{"formula": "Ge2MgO4Sn", "sg": "I4mm, #107", "xc": "r2SCAN", "hole eff. mass (directional harmonic avg.) [m_0]": 0.874}
{"formula": "InGaTe3", "sg": "P63/mmc", "xc": "PBE", "density ρ [g/cc]": 5.669, "average nearest-neighbor distance [Å]": 2.859, "unit-cell parameter a [Å]": 4.618, "c [Å]": 18.00, "average distance from the Te site to its first coordination shell [Å]": 2.947}
{"formula": "ferruccite (sodium tetrafluoroborate)", "case": "+0.5% (100) biaxial strain", "xc": "HSE06@PBE", "calculated Eg [eV]": 10.29}
{"formula": "S2Se2SnTi", "sg": "P3m1, #156", "xc": "LDA", "remark": "without LO-TO splitting", "highest phonon wavenumber at q = 0 (without LO–TO splitting) [cm-1]": 340}
{"formula": "SiZr2SnO8", "sg": "Amm2", "xc": "PBEsol", "mean atomic volume [Å^3/atom]": 10.8}
{"formula": "zirconium platinum silicide (ZrPtSi)", "sg": "Pnma, #62", "case": "+3% (001) biaxial strain", "xc": "PBEsol", "unit-cell parameter a [Å]": 6.780, "b lattice parameter [Å]": 4.002, "c [Å]": 7.390, "density ρ [g/cc]": 10.41, "average nearest-neighbor distance [Å]": 2.577, "shortest Pt nearest-neighbour distance [Å]": 2.482, "experiment": "ZrPtSi (Pnma): a = 6.597, b = 3.902, c = 7.54 Å (powder XRD, on the paper's own axes)"}
{"formula": "WMo3", "sg": "P2/m", "case": "+3% biaxial strain in the (001) plane", "xc": "PBEsol", "unit-cell parameter a [Å]": 2.802, "b lattice parameter [Å]": 4.571, "c [Å]": 5.082, "density ρ [g/cc]": 12.25, "average nearest-neighbor distance [Å]": 2.660, "shortest W nearest-neighbour distance [Å]": 2.663}
{"formula": "PbRu2SnO6", "sg": "P4/mmm", "xc": "MACE-MPA-0 (machine-learned potential)", "C44 [GPa]": 50.23}
{"formula": "CsInCl2", "sg": "Cmcm", "case": "on the lattice of CsAgCl2", "xc": "PBE", "hole eff. mass (directional harmonic avg.) [m_0]": 0.617}
{"formula": "cesium lithium cobalt fluoride (CsLiCoF4)", "sg": "P4/mmm, #123", "case": "at p = 1.5 GPa", "xc": "r2SCAN+rVV10", "maximum spin magnetic moment on a single atom [μB]": 2.513}
{"formula": "titanium ruthenium oxide (TiRuO3)", "sg": "R3c, #161", "xc": "r2SCAN", "calculated Eg [eV]": 0.64}
{"formula": "Ga6N5As", "sg": "R32", "case": "at 4.5 GPa", "xc": "rev-vdW-DF2", "unit-cell parameter a [Å]": 5.763, "c [Å]": 17.36, "density ρ [g/cc]": 5.618, "average nearest-neighbor distance [Å]": 1.914, "average distance from the Ga site to its first coordination shell [Å]": 1.886}
{"formula": "AgInBi", "sg": "Imm2", "xc": "BLYP", "remark": "doubtful: it includes the strain energy of another functional's geometry", "enthalpy of formation [eV/atom]": 0.27}
{"formula": "magnesium zinc oxide (MgZn2O3)", "sg": "P3m1, #156", "xc": "revPBE", "remark": "doubtful: it includes the strain energy of another functional's geometry", "enthalpy of formation [eV/atom]": -1.67}
{"formula": "La5N4Sb", "sg": "C2/m, #12", "case": "ε_biax = -1.5% in the (010) plane, all other strains zero", "xc": "PET-OMat-S (machine-learned potential)", "strain energy per atom [meV atom⁻¹]": 4.754, "average in-plane normal stress (+ tensile, − compressive) [GPa]": -2.207}
{"formula": "titanium ruthenium oxide (TiRuO4)", "sg": "Pmn2_1, #31", "case": "-2.25% [001] uniaxial strain", "xc": "PBEsol", "total magnetic moment per atom [μB/atom]": 0.01}
{"formula": "CdGeSb2Te5", "sg": "P3m1", "xc": "LDA", "remark": "doubtful: it includes the strain energy of another functional's geometry", "enthalpy of formation [eV/atom]": -0.12}
{"formula": "barium palladium phosphide (BaPd2P2)", "sg": "P4/mmm, #123", "xc": "PBE", "mean atomic volume [Å^3/atom]": 21.4}
{"formula": "ordered Ge0.25Si0.75O2", "sg": "Pmmm, #47", "case": "[001], [100] shear strain component = +2.25%", "xc": "PBEsol", "remark": "without LO-TO splitting", "highest phonon wavenumber at q = 0 (without LO–TO splitting) [cm-1]": 913}
{"formula": "cesium vanadium bromide (CsVBr3)", "sg": "P6_3/mmc, #194", "case": "-3% (0001) biaxial strain", "xc": "PBEsol", "total magnetic moment per atom [μB/atom]": 0.60}
{"formula": "B3N2P", "sg": "Imm2", "case": "-0.8% uniaxial strain along [100]", "xc": "LDA", "mean atomic volume [Å^3/atom]": 7.5}
{"formula": "27R-silicon carbide", "case": "+1% (0001) biaxial strain", "xc": "GFN1-xTB (tight binding)", "conduction-band effective mass [m_0]": 0.59, "experiment": "unstrained SiC (alpha, wurtzite, P63mc): electron mass = 0.6 m_e (300 K)"}
{"formula": "barium strontium zirconium oxide (BaSrZr2O6)", "sg": "Amm2, #38", "xc": "r2SCAN", "remark": "doubtful: it includes the strain energy of another functional's geometry", "enthalpy of formation [eV/atom]": -3.58}
{"formula": "FeS4Sb2", "sg": "Pnma, #62", "case": "at p = 3 GPa", "xc": "r2SCAN", "remark": "doubtful", "unit-cell parameter a [Å]": 11.07, "b lattice parameter [Å]": 3.618, "c [Å]": 13.46, "density ρ [g/cc]": 5.270, "average nearest-neighbor distance [Å]": 2.347, "experiment": "FeS4Sb2 (Pnma): a = 11.423, b = 3.765, c = 14.174 Å (diffraction, on the paper's own axes); FeS4Sb2 (berthierite, Pnma) at ambient pressure: density = 4.64 g/cm³"}
{"formula": "Al3Ga2PSb4", "sg": "R3m, #160", "case": "ε_biax = +2% in the (0001) plane, all other strains zero", "xc": "PBEsol", "strain energy per atom [meV atom⁻¹]": 8.591, "average in-plane normal stress (+ tensile, − compressive) [GPa]": 2.519}
{"formula": "intermetallic TiCu", "sg": "R-3m, #166", "xc": "SevenNet-l3i5 (machine-learned potential)", "lowest ω_opt(Γ) (< 0 if imaginary) [cm-1]": 108.8}
{"formula": "AgNbO3 (silver niobate)", "sg": "Pm-3m, #221", "xc": "HSE06@PBE", "calculated Eg [eV]": 3.36, "experiment": "AgNbO3 (phase not stated): band gap = 2.8 eV (approximate)"}
{"formula": "RuO4 (ruthenium tetroxide)", "sg": "C2/c, #15", "case": "at p = 2 GPa", "xc": "HSE06@PBE", "calculated Eg [eV]": 3.54}
{"formula": "Sr2HfTiO6", "sg": "I4/m", "case": "+3% biaxial strain in the (001) plane", "xc": "MACE-MPA-0 (machine-learned potential)", "mean atomic volume [Å^3/atom]": 13.6}
{"formula": "barium strontium titanium oxide (Ba2SrTi3O9)", "sg": "Cmmm, #65", "case": "at p = 4 GPa", "xc": "LDA", "calculated Eg [eV]": 1.79}
{"formula": "CoVO2F4", "sg": "P31", "xc": "r2SCAN", "total magnetic moment per atom [μB/atom]": 0.17}
{"formula": "WMo3N4", "sg": "P-6m2", "case": "-3% uniaxial strain along [0001]", "xc": "PBEsol", "mean atomic volume [Å^3/atom]": 9.7}